Calculated properties

compound, symmetry, system, functional, remark, result, measured
Ga2In2S3Se, R3m, "neutral oxygen interstitial, supercell of 32 atoms", r²SCAN50, -, theoretical largest spacing between adjacent energy levels near the Fermi level 4.024 eV; theoretical HOMO-LUMO energy gap ΔE_HL 4.024 eV, -
TiAg2K2Se4, C222, -, HSE06 hybrid DFT, -, theoretical largest spacing between adjacent energy levels near the Fermi level 2.179 eV; theoretical HOMO-LUMO energy gap ΔE_HL 2.179 eV, -
Ag3SbF12, P-1, "O substituting for F (site 2 of 6), 1 in 24", PBE0, -, theoretical largest spacing between adjacent energy levels near the Fermi level 2.380 eV; theoretical HOMO-LUMO energy gap ΔE_HL 2.380 eV; cell spin magnetic moment 1 μ_B; largest single-site spin moment (m_max) 1.031 μ_B, -
Na4GeO4, P-1, -, MS-PBEl, -, theoretical largest spacing between adjacent energy levels near the Fermi level 3.554 eV; theoretical HOMO-LUMO energy gap ΔE_HL 3.554 eV, -
LiNaTe, P-62m, -, DFT (PBEsol), -, theoretical largest spacing between adjacent energy levels near the Fermi level 2.211 eV; theoretical HOMO-LUMO energy gap ΔE_HL 2.211 eV, -
Al2CS, P-4m2, -, DFT (PBEsol), -, theoretical largest spacing between adjacent energy levels near the Fermi level 0.323 eV; theoretical HOMO-LUMO energy gap ΔE_HL 0.323 eV, -
Ruddlesden–Popper Ti2Sr3O7, -, "silver atom occupying a titanium lattice site, doped with 25% silver", DD-PBE0, "doubtful: a missing or small moment may come from starting with too little spin, or none", theoretical largest spacing between adjacent energy levels near the Fermi level 1.160 eV; theoretical HOMO-LUMO energy gap ΔE_HL 0.000 eV; cell spin magnetic moment 0.000 μ_B; largest single-site spin moment (m_max) 0.001 μ_B, "undoped Ti2Sr3O7 (layered perovskite, I4/mmm): band gap 3.2 eV"
chalcopyrite ZnSiAs2, -, "manganese atom occupying a silicon lattice site, 1/10 substitution", SCAN0, -, theoretical largest spacing between adjacent energy levels near the Fermi level 1.325 eV; theoretical HOMO-LUMO energy gap ΔE_HL 0.000 eV; cell spin magnetic moment 3 μ_B; largest single-site spin moment (m_max) 4.173 μ_B, undoped ZnSiAs2 (I-42d): band gap 1.7 eV